Simulation summary

Ge: germanium with 1 B and 1 N added, and 3 Ge removed, in charge state −1, structure f1b60a; our DFT code (PBEsol); E − E$_{initial}$ 0.08 eV
SrCu4As2 (R-3m); r²SCAN; volume per atom 17 Å3/atom [experiment: volume 17.08 Å³/atom (diffraction)]
CaNi2Ga (Fm-3m), (110) surface, no spin; r²SCAN; work function 2.6 eV
LaMgAl4 (F-43m); r²SCAN; net spin moment 0.0 μB/atom
MoTeO6 (R-3); r²SCAN; volume per atom 12 Å3/atom
Cu$_2$ThSb$_2$ (P$\bar{3}$m1); r2SCAN+rVV10; mass per unit volume 8.62 g/cm3; E$_{coh}$ 4.51 eV/atom; density of states at the Fermi energy 0.10 per eV per atom
Sc$_2$CBr$_2$ (R$\bar{3}$m); r2SCAN+D4; interlayer sliding barrier 0.72 meV Å⁻²; energy barrier for interlayer sliding at the more resistant gap if two exist 0.72 meV Å⁻²
Cu$_2$RbI$_3$ (Cmcm); HSE06; theoretical minimum vertical gap between the valence and conduction bands 3.60 eV
germanium–silicon with 37% silicon content, grown at 650 °C and doped with gallium to 10^19.95 atoms/cm³; VASP (PBEsol with hybrid band edges) (remark: in holes, at the solubility limit); doping limit in cm⁻³ (log10) 20.00
antiperovskite SnLa$_3$N; r²SCAN; volume per atom 27 Å3/atom
Be-doped AlAs (10^18.1 cm⁻³) grown at 600 °C with an anion share of 0.55; our DFT code (r2SCAN); log₁₀(p/cm⁻³) 17.94; acceptor ionization energy 0.0578 eV; compensating charge density (log10 of the value in cm⁻³) 12.29; dopant supersaturation -0.278 eV
Mo$_3$U$_2$Ge$_4$ (P2$_1$/c); r²SCAN; net spin moment 0.5 μB/atom
EuPbTe$_2$ (P4/mmm); r2SCAN+rVV10; net spin moment 0.0 μB/atom
S-doped Al$_{48}$N$_{48}$ under −1% strain; HSE (32% exact exchange); formation energy ΔE$_f$ from strain-free parent binaries 14 meV per cation
SnCs$_2$F$_4$ (I4mm); r2SCAN+rVV10; net spin moment 0.0 μB/atom
AlIr$_2$Sc$_2$ (C2/c); r²SCAN; mass per unit volume 9.26 g/cm3; energy relative to competing phases 101 meV atom⁻¹; E$_{coh}$ 6.16 eV/atom; density of states at the Fermi energy 0.71 per eV per atom